RPBE predicts that HfMo₂N₃ in P3̄m1 (remark: doubtful: it includes the strain energy of another functional's geometry) has a formation energy of -0.46 eV/atom. vdW-DF-C09 predicts that IrPtAgAl in P4mm (remark: doubtful: it includes the strain energy of another functional's geometry) has a formation energy of -0.19 eV/atom. r2SCAN meta-GGA predicts that BaSi in Cmcm has a formation energy of -0.53 eV/atom. Experimentally, it has a formation enthalpy of -100 kJ/mol, or -0.519 eV per atom (give or take 0.03, by Knudsen effusion). GGA-PBEsol gives ZrVSiGe in Pmm2 a formation energy of -0.39 eV/atom. MACE-MPA-0 (machine-learned potential) gives WMoSe2Te2 in P3m1 (remark: doubtful: it includes the strain energy of another functional's geometry) a formation energy of -0.39 eV/atom. WC predicts that rutile VO2 in P42/mnm (spins ferromagnetic) has a formation energy of -2.55 eV/atom. Experimentally, VO2 (tetragonal, P42/mnm) has a formation enthalpy of -713 kJ/mol, or -2.46 eV/atom. GGA-PBEsol predicts that cubic ReO₃ (initial structure: R3̄c) has a formation energy of -1.72 eV/atom. As measured, ReO3 (Pm-3m) has a formation enthalpy of -610.9 kJ/mol, or -1.583 eV/atom (cubic, 298 K). r2SCAN meta-GGA gives Nb₃S₄ in P6₃/m (remark: doubtful: it includes the strain energy of another functional's geometry) a formation energy of -1.34 eV/atom. WC predicts that Hg₆S₅Se in P3m1 has a formation energy of -0.20 eV/atom. SevenNet-l3i5 (machine-learned potential) predicts that Li₂Sn₂C₃ in R3m has a formation energy of 0.78 eV/atom. GGA-PBEsol gives Fe3In2 in R-3m (remark: doubtful: it includes the strain energy of another functional's geometry) a formation energy of 0.11 eV/atom. GGA-PBE predicts that CoNi₃Al₄ in Pm has a formation energy of -0.51 eV/atom.